DFT results

crystal & space group & case & method & remark & result & experiment \\
\hline
LiBiO2 & R-3m & - & WC & - & volume 14 Å³ per atom & LiBiO2 (Ibam): volume = 14.51 Å³/atom (diffraction) \\
ordered Sn$_{0.5}$Ge$_{0.5}$Se & - & ultrathin sheet, under an in-plane biaxial strain of +3.6% & GLLB-SC & - & mean electron effective mass 0.29 electron masses & - \\
Mg$_{3}$NH$_{3}$ & Pm-3m, no. 221 & - & PBEsol & - & static dielectric constant 12 & - \\
PbZrNBi & P3m1, no. 156 & - & PBE & - & density of states within about 0.2 eV of the Fermi level 0.413 states/eV per atom; mean Fermi velocity 8.273 10⁵ m/s & - \\
RuPBr & P-6m2, no. 187 & P = 1 GPa & rVV10 & - & volume 21 Å³ per atom & - \\
Ni2In-type barium dihydride & - & - & SevenNet-l3i5+D3(BJ) (machine-learned potential) & - & volume 17 Å³ per atom & BaH2 (Pnma): volume = 18.54 Å³/atom (diffraction) \\
VAu$_{4}$Cd & P2$_{1}$, no. 4 & - & PBE & - & formation energy 0.0 eV per atom & - \\
ordered In$_{0.5}$Al$_{0.25}$Ga$_{0.25}$S$_{0.25}$Se$_{0.75}$ & P3m1, no. 156 & +0.8% [1-100] uniaxial strain & PBE+D3(BJ) & - & lattice constant a 3.855 Å; lattice constant c 16.33 Å; density 4.728 g/cm³; mean distance to the nearest neighbour 2.536 Å; shortest distance from Se to its first shell of neighbours 2.480 Å; longest distance from Se to its first shell of neighbours 2.625 Å & - \\
rock-salt LiCl & Fm-3m & -1% biaxial strain in the (110) plane & LDA & without LO-TO splitting & highest zone-center phonon frequency 253 cm⁻¹ & LiCl (Fm-3m): highest zone-centre phonon = 201 cm⁻¹ (film, far-infrared transmission) \\
In$_{2}$Ga$_{3}$AlN$_{6}$ & P3m1, no. 156 & - & PET-MAD-S 1.6 (machine-learned potential) & - & bulk modulus 173 GPa & - \\
carbon & - & ultrathin sheet & r2SCAN & - & mean in-plane Young's modulus of the sheet 358.7 N/m & - \\
GaAl2AsSb2 & P3m1 & +2% biaxial strain in the (11-20) plane, other dimensions held & PET-MAD-S 1.6 (machine-learned potential) & - & energy relative to the unstrained cell 8.620 meV/atom; mean in-plane stress, positive in tension 2.486 GPa & - \\
TiTaNbN$_{3}$ & C2/c, no. 15 & - & PET-MAD-S 1.6 (machine-learned potential) & - & formation energy -1.4 eV per atom & - \\
TlGaPAs & Pmm2 & - & PBEsol & - & longest distance from Ga to its first shell of neighbours 2.467 Å & - \\
rocksalt zinc monoxide & - & under biaxial strain of -3% in the (110) plane, other dimensions fixed & GW (G₀W₀@PBE) & - & calculated smallest direct gap 3.443 eV & unstrained ZnO (wurtzite, P63mc): band gap = 3.37 eV (bulk) \\
tungsten(IV) selenide & - & ultrathin sheet & r2SCAN & - & calculated band gap 1.6 eV & - \\